[WC] Pt (Fm-3m), (001) surface, 6.0 Å film: density of states within about 0.2 eV of the Fermi energy = 1.911 states/eV per atom
[r2SCAN] 4H-SiC (P63mc), (10-10) surface, 10.7 Å film, hydrogen-capped: electron affinity χ = 2.22 eV
[SevenNet-l3i5 (machine-learned potential)] orthorhombic NbO2 (Fddd, No. 70): volume per atom = 12.5 Å^3/atom [experimental value: NbO2 (I41/a): volume = 11.69 Å³/atom (diffraction)]
[PBE+D3(BJ)] ZrSeTe (P3m1): lattice parameter a = 3.800 Å, lattice parameter c = 6.345 Å, crystallographic density D_x = 6.230 g/cm^3, average nearest-neighbour interatomic distance = 2.750 Å, average spacing between adjacent layers = 6.345 Å